Calculated properties

According to HSE06, corundum-type Mg$_{4}$Ta$_{2}$O$_{9}$ has a calculated smallest direct band-gap energy E$_{g}$,dir of 6.03 eV, a calculated band-gap energy (incl. SOC) of 5.97 eV, a density of 6.20 g/cm^3 and an energy relative to the most stable decomposition products of -28 meV atom⁻¹.
At the HSE06 level, Ba$_{3}$Y$_{2}$O$_{6}$ in I4/mmm, no. 139 shows a calculated smallest direct band-gap energy E$_{g}$,dir of 4.03 eV.
According to HSE06, 1T-PtS$_{2}$ has a calculated smallest direct band-gap energy E$_{g}$,dir of 2.00 eV.
According to HSE06, ZrWMoO$_{8}$ in P3m1, no. 156 has a calculated smallest direct band-gap energy E$_{g}$,dir of 4.80 eV.
At the B3LYP level, CuAlGeSe$_{4}$ in I$\bar{4}$, no. 82 shows a calculated smallest direct band-gap energy E$_{g}$,dir of 2.26 eV, a calculated band-gap energy (incl. SOC) of 2.16 eV, a density of 4.52 g/cm^3 and an energy relative to the most stable decomposition products of 22 meV atom⁻¹. In experiments on CuAlGeSe4 (tetragonal), the band gap is 2.25 eV and the density is 4.75 g/cm³.
According to HSE06+D3, CdGaSbS in R3m, no. 160 has a calculated smallest direct band-gap energy E$_{g}$,dir of 0.97 eV, a calculated band-gap energy (incl. SOC) of 0.74 eV, a density of 5.34 g/cm^3 and an energy relative to the most stable decomposition products of 14 meV atom⁻¹.
According to HSE06, Na$_{2}$ZrTeO$_{6}$ in R$\bar{3}$, no. 148 has a calculated smallest direct band-gap energy E$_{g}$,dir of 4.73 eV and a calculated band-gap energy (incl. SOC) of 4.62 eV.
According to HSE06, orthorhombic Bi$_{2}$SiO$_{5}$ in Cmc2$_{1}$, no. 36 has a calculated smallest direct band-gap energy E$_{g}$,dir of 4.02 eV and a calculated band-gap energy (incl. SOC) of 3.65 eV.
According to HSE06, Hg$_{2}$BeTe$_{3}$ in Imm2, no. 44 has a calculated smallest direct band-gap energy E$_{g}$,dir of 0.99 eV.
According to HSE06, NaBi5Ta4O18 in Cm has a calculated smallest direct band-gap energy E$_{g}$,dir of 4.37 eV, a calculated band-gap energy (incl. SOC) of 3.86 eV, a density of 9.02 g/cm^3 and an energy relative to the most stable decomposition products of 4 meV atom⁻¹.
According to HSE06, CaCd$_{2}$As$_{2}$ in P$\bar{3}$m1, no. 164 has a calculated smallest direct band-gap energy E$_{g}$,dir of 0.96 eV and a calculated band-gap energy (incl. SOC) of 0.85 eV.
According to HSE06, K2SrCdSb2 in Pmc21 has a calculated smallest direct band-gap energy E$_{g}$,dir of 0.89 eV and a calculated band-gap energy (incl. SOC) of 0.72 eV.
At the HSE06 level, Cd2SnSiN4 in Pmn21 shows a calculated smallest direct band-gap energy E$_{g}$,dir of 1.34 eV.
According to HSE06, double perovskite Sr$_{2}$AlTaO$_{6}$ has a calculated smallest direct band-gap energy E$_{g}$,dir of 5.23 eV and a calculated band-gap energy (incl. SOC) of 5.13 eV.
At the HSE06+D3 level, chalcopyrite-type CuPN$_{2}$ shows a calculated smallest direct band-gap energy E$_{g}$,dir of 3.69 eV, a density of 5.45 g/cm^3 and an energy relative to the most stable decomposition products of -45 meV atom⁻¹.
At the r2SCAN+rVV10 level, BaHgSe$_{2}$ in Pmc2$_{1}$, no. 26 shows a calculated smallest direct band-gap energy E$_{g}$,dir of 1.21 eV. When BaHgSe2 (Pmc21) is measured, the band gap is 1.56 eV (optical diffuse reflectance spectroscopy).
According to HSE06, Pb2HfTiO6 in I4mm has a calculated smallest direct band-gap energy E$_{g}$,dir of 3.89 eV, a calculated band-gap energy (incl. SOC) of 3.12 eV, a density of 9.15 g/cm^3 and an energy relative to the most stable decomposition products of 40 meV atom⁻¹.
At the HSE06 level, Bi2FeO6 in P321 shows a calculated smallest direct band-gap energy E$_{g}$,dir of 0.85 eV.
According to HSE06, In$_{2}$SbP in I$\bar{4}$2d, no. 122 has a calculated smallest direct band-gap energy E$_{g}$,dir of 0.76 eV.
At the HSE06 level, Zn$_{2}$MnTa$_{2}$O$_{8}$ in C2/c, no. 15 shows a calculated smallest direct band-gap energy E$_{g}$,dir of 3.98 eV and a calculated band-gap energy (incl. SOC) of 3.93 eV.
According to HSE06, Mg$_{3}$CdO$_{4}$ in Pmn2$_{1}$, no. 31 has a calculated smallest direct band-gap energy E$_{g}$,dir of 3.84 eV and a calculated band-gap energy (incl. SOC) of 3.72 eV.
According to HSE06, α-PbO2-type GeO2 in Pbcn has a calculated smallest direct band-gap energy E$_{g}$,dir of 3.98 eV and a calculated band-gap energy (incl. SOC) of 3.98 eV. When GeO2 (rutile, P42/mnm) is measured, the band gap is 4.68 eV and the band gap is 4.6 eV (single crystal, spectroscopic ellipsometry).
At the HSE06 level, BaSr$_{3}$O$_{4}$ in Pm$\bar{3}$m, no. 221 shows a calculated smallest direct band-gap energy E$_{g}$,dir of 3.91 eV, a calculated band-gap energy (incl. SOC) of 3.79 eV, a density of 5.29 g/cm^3 and an energy relative to the most stable decomposition products of 40 meV atom⁻¹.
At the r²SCAN level, AgAsO$_{3}$ in R$\bar{3}$, no. 148 shows a calculated smallest direct band-gap energy E$_{g}$,dir of 0.98 eV.
At the HSE06 level, AgZn$_{2}$GaO$_{4}$ in I$\bar{4}$2m, no. 121 shows a calculated smallest direct band-gap energy E$_{g}$,dir of 1.94 eV.
According to r2SCAN+U+rVV10, AlMoO$_{3}$ in P2$_{1}$/m, no. 11 has a calculated smallest direct band-gap energy E$_{g}$,dir of 3.54 eV.
According to HSE06, Na$_{2}$Ti$_{3}$O$_{7}$ in P2$_{1}$/m, no. 11 has a calculated smallest direct band-gap energy E$_{g}$,dir of 4.86 eV. In the lab, it shows an optical gap of 3.7 eV (pristine, undoped, UV-vis diffuse reflectance).
According to HSE06, Sr$_{3}$(BO$_{3}$)$_{2}$ in Pnnm, no. 58 has a calculated smallest direct band-gap energy E$_{g}$,dir of 5.30 eV and a calculated band-gap energy (incl. SOC) of 5.30 eV.
At the HSE06 level, NaLiTe in Pnma, no. 62 shows a calculated smallest direct band-gap energy E$_{g}$,dir of 3.22 eV and a calculated band-gap energy (incl. SOC) of 2.97 eV.
At the HSE06 level, PbAs2O4 in P21/c shows a calculated smallest direct band-gap energy E$_{g}$,dir of 3.93 eV.
At the HSE06 level, NaYS$_{4}$ in P4/nbm, no. 125 shows a calculated smallest direct band-gap energy E$_{g}$,dir of 2.62 eV and a calculated band-gap energy (incl. SOC) of 1.92 eV.
According to HSE06, ScOI in Pmmn, no. 59 has a calculated smallest direct band-gap energy E$_{g}$,dir of 3.36 eV.